Computed values

(110)-oriented SrCaSn surface [F-43m], 16.3 Å film / SCAN / valence band maximum below the vacuum level 3.34 eV
Ti<sub>2</sub>In [I4/mmm], lead replacing indium, 1 in 9 / r2SCAN / length of lattice vector a 3.358 Å / c-axis length 9.802 Å / average distance from the dopant site to its 14 nearest neighbors 3.101 Å / ΔV/V (per-atom volumes) 0.341 %
PbTiO<sub>3</sub> [P2<sub>1</sub>/m] / SCAN+rVV10 / volume 13.6 Å³/atom [experiment: PbTiO3 (P4mm): volume = 12.62 Å³/atom (298 K, diffraction)]
In<sub>2</sub>AlN<sub>2</sub>As [P3m1], neutral indium vacancy (4-fold site), 24-atom cell, from the pure elements / LDA (remark: doubtful: it includes the strain energy of another functional's geometry) / defect formation energy 5.17 eV
IrIn3 [Pnma] / r2SCAN / length of lattice vector a 7.505 Å / b 8.348 Å / c-axis length 5.339 Å / theoretical density 10.66 g/cc / mean NN distance 2.759 Å / closest atom–atom distance 2.758 Å [experiment: a = 7.456, b = 8.314, c = 5.313 Å (single crystal, 295 K, single-crystal X-ray diffraction, on the paper's own axes)]
Tl2HgSnTe4 [I-42m], (100) surface, 8.4 Å thin film / PBEsol / calculated VBM–CBM gap 0.81 eV
(10-10)-oriented CaCuAs surface [P-62m], 11.7 Å film / r2SCAN / CBM depth below vacuum 2.28 eV
BaCaZnS3 [Cmcm], neutral S interstitial, 36-atom cell / r2SCAN / largest atomic shift in the host crystal 0.569 Å
(101)-oriented CrRu<sub>5</sub>Si<sub>4</sub> surface [P4/mmm], 8.5 Å film / LDA (remark: not the ground state; doubtful: it includes the strain energy of another functional's geometry) / surface energy per unit area 3.20 J m-2
InAl<sub>4</sub>As<sub>4</sub>Sb [Imm2] / EV93 / average electron effective mass 0.16 m_e
MoIr3 [P63/mmc], Au substituting for Ir, 1 in 18 / OFR2 (remark: doubtful: it includes the strain energy of another functional's geometry) / substitution energy E<sub>sub</sub> 1.71 eV
Ag<sub>7</sub>Sn [Fm-3m] / r2SCAN (remark: doubtful) / density of states within about 0.4 eV of the Fermi energy 0.274 states/eV per atom